Calculated properties

crystal  symmetry  case  experiment  theory  remark  result
B1 lead sulfide  -  (001) in-plane biaxial strain of +1.5%  unstrained PbS (Fm-3m): highest zone-centre phonon = 65 cm⁻¹ (at 300 K)  GGA-PBE  without LO-TO splitting  highest zone-center phonon frequency 40 cm-1
monoclinic Cd5ZnS6  No. 8  -  -  GGA-PBE  -  volume 25.0 Å³/atom
Bi2Te3  R-3m  -1.2% biaxial strain in the (0001) plane  unstrained Bi2Te3 (R-3m): band gap = 0.13 eV (298 K)  HSE06@PBE  -  theoretical band gap 0.60 eV
hexagonal potassium nonachlorodimolybdate(III)  No. 194  (0001) in-plane biaxial strain of +3.6%  unstrained K3Mo2Cl9 (P63/m): volume = 25.91 Å³/atom (diffraction)  GGA-PBE  -  volume 29.7 Å³/atom
θ-CuGa2  No. 123  (001) in-plane biaxial strain of -0.75%  -  r2SCAN meta-GGA  -  density of states within about 0.2 eV of the Fermi level 0.239 states/eV per atom; mean Fermi velocity 11.26 10⁵ m/s; energy relative to the unstrained cell 1.003 meV/atom; mean in-plane stress, positive in tension -1.315 GPa
NbMoTe4  -  sheet, +4% biaxial strain in its plane  -  DFT-LDA  -  theoretical band gap 0.00 eV
InGaPSb  Pm  -2.25% uniaxial strain along [100], other dimensions held  -  GGA-PBEsol  -  theoretical band gap 0.00 eV
ZrGeO4  I-4m2  -  -  DFT-LDA  doubtful  hole mass (harmonic mean over directions) 5.203 m_e